Calculated properties

| Compound | Symmetry | Case | Theory | Remark | Result | expt. |
|---|---|---|---|---|---|---|
| 2H-molybdenum ditelluride | P63/mmc | - | rev-vdW-DF2 | without LO-TO splitting | ω_max(Γ) 285 cm⁻¹ | highest zone-centre phonon = 290 cm⁻¹ (micro-Raman) |
| ordered MgS0.5Te0.5 | R3m | - | PBEsol | - | G_VRH 14.39 GPa; Young's modulus E in the Hill approximation 38.93 GPa; elastic constant C11 68.26 GPa; elastic constant C12 32.99 GPa; elastic constant C13 29.65 GPa | - |
| Co2PtNi | Cmmm | -2.25% uniaxial strain along [001] | PET-OMat-S (machine-learned potential) | - | volume 12.1 A^3/atom | - |
| PbNi3S4 | Pmmm | - | PET-OMat-S (machine-learned potential) | - | lowest zone-center optical phonon frequency (negative if imaginary) -36.43 cm⁻¹ | - |
| Ti3MoS8 | P-6m2 | - | vdW-DF-cx | doubtful | mean density of states in a window of roughly ±0.4 eV centred on EF 0.270 states/eV per atom | - |
| sodium calcium orthosilicate | I-42m | - | r2SCAN | - | calculated bandgap energy 4.58 eV | - |
| AlBN2 | P-6m2 | - | rev-vdW-DF2 | - | volume 11.2 A^3/atom | - |
| Ti4CN2 | I4/mmm | - | PBEsol | - | volume 10.8 A^3/atom | - |
| Cs2SnBrClI4 | I4mm | ε_biax = +3% in the (001) plane | r2SCAN | - | perpendicular strain ε⊥ along the (001) normal -3.031 % | - |
| NbZr2Al3N6 | P3m1 | - | PBE | - | volume 10.2 A^3/atom | - |
| SnCdO2 | Cm | fixed SnGeO2 cell | rev-vdW-DF2 | - | electron effective mass 0.81 mₑ | - |
| Fe4GaS8 | F-43m | - | PET-OMat-S (machine-learned potential) | not the ground state | longitudinal sound speed in the polycrystalline material 4.945 km s⁻¹; polycrystalline shear wave velocity 2.866 km s⁻¹; Debye temperature (elastic) 372.1 K | - |
| Al5InN6 | P2/m | - | r2SCAN | - | calculated minimum direct band gap 4.350 eV | - |
| ordered Ba0.5Ca0.5Mg2P2 | P2/m | - | r2SCAN | - | a-axis length 7.305 Å; lattice constant b 4.296 Å; c 7.455 Å; ρ 2.829 g cm⁻³; ⟨dNN⟩ 2.684 Å; angle between the a and c axes of the conventional cell 90.28 deg | - |
| TiSi3O8 | P3m1 | ε_biax = +1.5% in the (10-10) plane | LDA | - | reciprocal of the direction-averaged inverse hole effective mass 1.422 mₑ | - |
| copper cobalt tin selenide | C2 | - | HSE06 | - | magnetization M 0.00 μ_B/atom | - |